DFT results

| compound | space group | case | experiment | method | remark | result |
|---|---|---|---|---|---|---|
| W4TeS7 | - | ultrathin sheet | - | PET-OMat-S (machine-learned potential) | - | E_form -0.58 eV atom⁻¹ |
| Co2NiSi6(100) surface | Immm | 7.5 Å film | - | DFT-LDA | doubtful: it includes the strain energy of another functional's geometry | E_surf 2.02 J/m² |
| CoIrCl6 | C2 | ultrathin sheet, 1 layer | - | rev-vdW-DF2 | - | ionisation energy 6.49 eV |
| cobalt aluminide | P2_13 | Si_{Al} center, 6.25% Si | - | GGA-PBEsol | - | a-axis length 4.534 Å; average distance from the dopant site to its 13 nearest neighbors 2.577 Å; volumetric strain based on volume per atom -0.683 % |
| CoCuAl(11-20) surface | P3m1 | 5.3 Å film | - | GGA-PBE | - | E_surf 1.46 J/m² |
| SrAgNiAs2(100) surface | I-4m2 | 4.3 Å film | - | r²SCAN | - | work function Φ 3.66 eV |
| zinc-blende ZnS | F-43m | (110) surface, 5.8 Å film | ionisation energy 7.5 eV ((110) face, photoemission) | PBEsol+D3 | - | ionisation energy 6.03 eV |
| marcasite FeS2 | Pnnm | (010) surface, 8.1 Å film | - | PET-OMAD-S (machine-learned potential) | - | E_surf 1.40 J/m² |
| fluorite-type cobalt disilicide | - | - | a = 5.364 Å (cubic) | GGA-PBEsol | - | a-axis length 5.306 Å |
| IrCo3 | P-6m2 | - | - | RPBE | - | magnetization M 1.35 μ_B/atom |
| Al2GaNP2 | P3m1 | (11-20) surface, 3.6 Å film | - | MS2 | - | ionisation energy 5.83 eV |
| WSi3C4 | P3m1 | - | - | PET-MAD-S 1.6 (machine-learned potential) | - | bulk modulus 221 GPa |
| zircon-type lutetium phosphate | I4_1/amd | Sr_{Lu} center, 1 in 6 | - | GGA-PBEsol | doubtful: the moment doesn't fit the electron count, so bands are partly filled on this k-mesh | total spin magnetic moment of the cell 0.552 μ_B; maximum site-projected spin moment 0.050 μ_B |
| Sr4Hf3ZrO12 | P4/m | - | - | MACE-MPA-0+D3(BJ) (machine-learned potential) | - | ω_max(Γ) of the simulation cell 801.0 1/cm; excess enthalpy over a mechanical mixture of I4/mcm SrHfO3 and I4/mcm SrZrO3 0.911 meV atom⁻¹ |
| MgInAl2Si2 | Pmn2_1 | - | - | PET-MAD-S 1.6 (machine-learned potential) | - | bulk modulus 66 GPa |
| 2H-WTe2 | P63/mmc | - | - | HSE06@PBE | - | calculated smallest direct gap 1.508 eV |